Computed values

[r²SCAN] rhombohedral K3 Rb3 S2 Se3 Te1 (R3): volume = 37 Å³ per atom
[r²SCAN] triclinic ordered AgAlSeTe0.5S0.5 (P1), P = 4 GPa: longest distance from S to its first shell of neighbours = 2.509 Å, change in volume = -6.968 %
[HSE06] Na2YBiTe2Se2 (P2/m): volume = 30 Å³ per atom
[r²SCAN] monoclinic ordered Ge0.625Si0.375 (Cm), -2% isotropic strain within the (010) plane (remark: without LO-TO splitting): top optical phonon = 429 cm⁻¹
[r²SCAN] tetragonal Ag1 In2 Sb1 Te2 (I-4m2): energy of formation = -0.3 eV per atom
[TM] orthorhombic ordered Sc0.25Ga0.25Al0.5N (Cmmm), under uniaxial strain of +2.4% in the [100] direction: energy relative to the unstrained cell = 6.158 meV/atom, uniaxial stress, positive in tension = 8.733 GPa
[r2SCAN+rVV10] monoclinic S1 Sn1 (P2_1/m): volume = 24 Å³ per atom [measured: S1 Sn1 (Pnma): volume = 24.31 Å³/atom (diffraction)]
[MACE-MPA-0 (machine-learned potential)] monoclinic Ag2 Au3 (C2/m), P = 4 GPa: lowest optical phonon at the zone centre (negative if imaginary) = 62.44 cm⁻¹